With HSE06 hybrid DFT, we obtain for a neutral Sr-on-Ca antisite in Sr2CaSbBr3 (space group P4/mmm) (28-atom cell) a computed widest gap near the Fermi level of 2.236 eV and a computed gap between filled and empty levels of 2.236 eV. Calculations on the (010) facet of CaAs₂ (space group No. 62) (5.7 Å film) with DFT-LDA (remark: doubtful: it includes the strain energy of another functional's geometry) yield a surface energy of 1.0 J/m2. Calculations on BaPt₂Au₃ (space group No. 191) with PET-OMAD-S (machine-learned potential) yield an elastic constant C44 of 59.28 GPa, a Poisson's ratio (Hill average) of 0.334, a longitudinal speed of sound in a polycrystal of 3.437 km/s, a transverse speed of sound in a polycrystal of 1.716 km/s and an elastic Debye temperature of 209.8 K. Calculations on Zr₄AsSeS₄ (space group No. 8) with optB86b-vdW (remark: doubtful: it includes the strain energy of another functional's geometry) yield an energy of mixing from Zr4AsSe5 and Zr4AsS5 in the C2/m structure of -7.484 meV/atom. Calculations on a neutral V_{Cr} center in CrMnRuSb (space group No. 216) (32-atom cell) with r2SCAN meta-GGA yield a mean outward shift of the defect site's first shell of neighbours of -0.132 Å and a largest shift of a host atom of 0.154 Å. Calculations on a neutral W_{Mo} center (site 2 of 2) in WTiMo₂S₈ (space group No. 156) (36-atom cell) with r2SCAN meta-GGA yield a density of states within about 0.4 eV of the Fermi level of 0.143 states/eV per atom. With r2SCAN meta-GGA, we obtain for the (11-20) surface of CoCu2Al3 (space group P3m1) (6.8 Å film) a surface energy of 1.5 J/m2. Calculations on La3Zn2Ga (space group Cmmm) with r2SCAN meta-GGA yield a density of states within about 0.4 eV of the Fermi level of 0.896 states/eV per atom. With SevenNet-l3i5 (machine-learned potential), we obtain for hexagonal barium metatitanate an energy of formation of -3.1 eV/atom. Experimentally, BaTiO3 (P4mm) has a formation enthalpy of -1659.8 kJ/mol (298 K). Calculations on a neutral O interstitial in Sr3GeO5 (space group P-43m) (36-atom cell, from the pure elements) with HSE06 hybrid DFT yield a defect formation energy of -0.2 eV. Calculations on titanium(IV) selenide (space group No. 166) with MACE-MPA-0 (machine-learned potential) (remark: doubtful: it includes the strain energy of another functional's geometry) yield an energy of formation of -1.1 eV/atom. Calculations on a Zn_{Al} center (next to 12 Al) in NiAl₇ (space group No. 225) (1 in 28) with r2SCAN meta-GGA yield a lattice constant a of 7.796 Å, a mean distance from the doped site to its 12 nearest neighbours of 2.755 Å and a change in volume per atom of -0.133 %. With r2SCAN meta-GGA, we obtain for a Si_{Ag} center in delafossite silver indium oxide (1 in 7) a computed widest gap near the Fermi level of 0.470 eV and a computed gap between filled and empty levels of 0.000 eV. Experimentally, undoped AgInO2 (3-layer polytype, R-3m) has a band gap of 2.1 eV (powder, diffuse reflectance). Calculations on a neutral Oᵢ center in rubidium copper trichloride (space group No. 139) (30-atom cell) with r2SCAN+D3(BJ)-ATM yield a net spin moment of the cell of 0.057 μB and a largest spin moment on one atom of 0.454 μB. Calculations on the (001) facet of CaPd₄P₂ (space group No. 136) (7.4 Å film) with r2SCAN+D3(BJ) yield a work function of 4.2 eV. With HSE06 hybrid DFT, we obtain for the (100) surface of Rb2PtAs2 (space group Cmcm) (6.6 Å film) an ionization energy of 2.0 eV.